First-principles data

According to GGA-PBE, Na4(BO3)Cl in P-6m2 has a volume of 15.9 Å³ per atom.
According to HSE, CaMg4O5 in C2/m, no. 12 has a formation energy of -2.77 eV per atom.
At the r²SCAN level, Sr2MnAs2 in Ibam, no. 72 shows a largest atomic moment of 3.99 μB, a magnetisation of 0.00 T and a lead of parallel spins over the best other order of -216 meV per magnetic atom.
According to PBE+U linear response, KMn4AsS3 in Amm2 (transition: Néel) has a Curie-Weiss temperature by linear response of -1802 K, a magnon bandwidth by linear response of 121 meV and a magnon speed by linear response of 33.7 km/s.
According to r²SCAN, MnFeSn in P4/nmm, no. 129 has a largest atomic moment of 3.92 μB, a magnetisation of 1.51 T, a size of the spin polarisation at Fermi level of 37 % and a lead of parallel spins over the best other order of 29.4 meV per magnetic atom.
According to r²SCAN, ZrMnNi4 in F-43m, no. 216 has a volume of 12.8 Å³ per atom.
According to GGA-PBE, LiMnF4 in P21/c, no. 14 has a largest atomic moment of 3.17 μB, a magnetisation of 0.66 T and a lead of parallel spins over the best other order of 0.0 meV per magnetic atom.
According to r²SCAN, Sr2ZrTiO6 in P21/c, no. 14 has a net magnetic moment of 0.00 μB per atom.
According to r²SCAN, ThTi2H6 in R-3m, no. 166 has a formation energy of -0.56 eV per atom.
At the r²SCAN level, Ba3Si4H2 in P42/mnm, no. 136 shows a formation energy of -0.45 eV per atom.
According to r²SCAN+U, Li4Mo5O10 in C2/m, no. 12 has a net magnetic moment of 0.00 μB per atom.
According to r²SCAN, Nb5VSi2 in I4/mcm, no. 140 (without spin polarization) has a formation energy of -0.37 eV per atom.
At the GGA-PBE level, CsBaBi in P4/nmm, no. 129 shows a net magnetic moment of 0.00 μB per atom.
At the HSE level, alpha-RbAlF4 in P4/mbm, no. 127 shows a calculated least direct gap of 9.47 eV, a density of 3.70 g/cm³ and an energy above competing phases of -11 meV/atom.
At the r²SCAN level, Cm3Pd2Ga5Al4 in C2/m, no. 12 shows a formation energy of -0.63 eV per atom.
According to r²SCAN+rVV10, Pb2ZrO4 in I4/mmm, no. 139 has a formation energy of -2.26 eV per atom.
According to r²SCAN, CrFeP in Pnma, no. 62 has a shear modulus of 145 GPa and a Young's modulus of 344 GPa.
At the r²SCAN level, Y6NiAl2 in Fm-3m (remark: the magnetic order is undecided) shows a net magnetic moment of 0.21 μB per atom.
According to an optimally tuned hybrid (PBE-based), Ag2TeCl6 in P-31m, no. 162 has a tuned share of exact exchange at short range of 34.8 % and a spread of the Wannier function that it's tuned on of 1.65 Å².
According to r²SCAN+rVV10, Si4C12ClF15 in P1, no. 1 has a formation energy of -2.04 eV per atom.
At the r²SCAN level, KDy2NiO5 in Pnma, no. 62 shows a formation energy of -2.73 eV per atom.
According to r²SCAN, ZrNbGe in I4/mmm, no. 139 has a net magnetic moment of 0.00 μB per atom.
According to HSE, PrBi2O4Br in P4/mmm, no. 123 (remark: 4f levels left out) has a calculated least direct gap of 2.75 eV.
According to GGA-PBE, CaSnAs2 in I-42d, no. 122 has a net magnetic moment of 0.00 μB per atom.
According to GGA-PBE, YFeO4 in I41/amd, no. 141 has a volume of 13.4 Å³ per atom.
According to HSE, BaMgBiF in P4/nmm, no. 129 has a calculated least direct gap of 1.50 eV, a density of 5.99 g/cm³ and an energy above competing phases of -19 meV/atom. Experimentally, BaMgBiF (P4/nmm) has a band gap of 0.9 eV (LaOAgS-type (1111) tetragonal, powder, diffuse reflectance).
At the r²SCAN+U level, LiNiFe2F8 in P-1, no. 2 shows a net magnetic moment of 0.58 μB per atom.
At the r²SCAN level, half-Heusler NbFeBi in F-43m, no. 216 shows a shear modulus of 63 GPa and a Young's modulus of 166 GPa.
At the an optimally tuned hybrid (PBE-based, with a spin-orbit correction) level, K4Ca2As2Te in I4/mmm, no. 139 shows a calculated excess of the least direct gap over the band gap, by the optimally tuned hybrid of 0.16 eV.
According to r²SCAN+U+rVV10, NbWCl6 in C2, no. 5 has a formation energy of -1.26 eV per atom.
At the DFT-LDA level, CrB-type ZrPt shows a volume of 18.3 Å³ per atom. As measured, ZrPt (Pm-3m) has a volume of 18.13 Å³/atom (diffraction).
According to HSE, PdPtI4 in C2/c, no. 15 has a calculated least direct gap of 1.71 eV.